CHGNet 0.3.0 (machine-learned potential) predicts that ordered Sn0.5Ge0.5Se (#166) (biaxially strained by -1.2% in the (0001) plane) has a volume of 24.9 Å³ per atom. rigid-ion Morse (force field) predicts that MnCoSn2O6 (#146) (biaxially strained by +3% in the (0001) plane) (remark: not the ground state) has a volume of 11.9 Å³ per atom. LDA gives Ga3InP4 (R3m) a volume of 21.0 Å³ per atom. GGA-PBE predicts that MgCuO2 (#166) has a volume of 9.9 Å³ per atom. GGA-PBEsol gives KSrHfBiO6 (#216) a volume of 14.1 Å³ per atom. r2SCAN+D3(BJ) predicts that rock-salt lithium chloride (biaxially strained by +2% in the (001) plane) has a volume of 16.4 Å³ per atom. In experiments on unstrained LiCl (Fm-3m), the volume is 17.00 Å³/atom (diffraction). SevenNet-0 (machine-learned potential) predicts that cubic caesium lead chloride (#221) (biaxially strained by +0.8% in the (001) plane) has a volume of 38.3 Å³ per atom. Measurements on unstrained CsPbCl3 (Pm-3m) find a volume of 35.22 Å³/atom (diffraction). GGA-PBEsol predicts that ordered Ta0.5Nb0.5Mo (#10) has a volume of 16.3 Å³ per atom. GGA-PBE gives CrAl9Sn3Si5 (#189) a volume of 18.2 Å³ per atom. SevenNet-0 (machine-learned potential) predicts that ordered Hf0.5Zr0.5O2 (#115) has a volume of 11.5 Å³ per atom. GGA-PBEsol gives ordered Ga0.5Al0.5P (#115) (uniaxially strained by +3% along [100]) a volume of 20.6 Å³ per atom. GFN1-xTB (tight binding) predicts that wurtzite gallium mononitride (under 10 GPa) has a volume of 11.9 Å³ per atom. Experiment gives GaN (P63mc) at ambient pressure a volume of 11.52 Å³/atom (diffraction). PET-OMAD-S+D3(BJ) (machine-learned potential) gives S (P3121) (+0.75% biaxial strain in the (0001) plane) (remark: doubtful: it relaxed to a cell whose proportions differ from the given one's by over 8%) a volume of 20.5 Å³ per atom. In experiments on unstrained S (Fddd), the volume is 26.15 Å³/atom (293 K, diffraction). PET-OMat-S (machine-learned potential) gives ordered Si0.5Ge0.5 (#166) (biaxially strained by +3% in the (10-10) plane) a volume of 23.0 Å³ per atom. LDA gives GeSc4Te7 (P-3m1) a volume of 27.6 Å³ per atom. PET-MAD-S 1.6+D3(BJ) (machine-learned potential) predicts that Zr2HfTiO8 (Immm) (+1.6% biaxial strain in the (001) plane) has a volume of 12.4 Å³ per atom. PBE+U predicts that CsFeAlF6 (#74) has a volume of 15.5 Å³ per atom. r²SCAN predicts that molybdenum mononitride (MoN) (#194) has a volume of 10.0 Å³ per atom. Experimentally, MoN (P63mc) has a volume of 10.01 Å³/atom (diffraction). SevenNet-l3i5 (machine-learned potential) gives CaLaPd4As4 (C2/m) a volume of 19.7 Å³ per atom. GGA-PBEsol gives CsB3C5 (#38) a volume of 15.7 Å³ per atom. PET-OMAD-S+D3(BJ) (machine-learned potential) gives monoclinic InSe (C2/m) (+0.75% biaxial strain in the (010) plane) a volume of 24.0 Å³ per atom. GGA-PBEsol gives ZrSi7C8 (P3m1) a volume of 11.0 Å³ per atom. PET-MAD-S 1.6+D3(BJ) (machine-learned potential) predicts that SnGe2 (#187) (biaxially strained by +1% in the (0001) plane) has a volume of 27.2 Å³ per atom. SevenNet-l3i5 (machine-learned potential) predicts that HfSnO4 (I41/a) (at 8 GPa) has a volume of 11.2 Å³ per atom.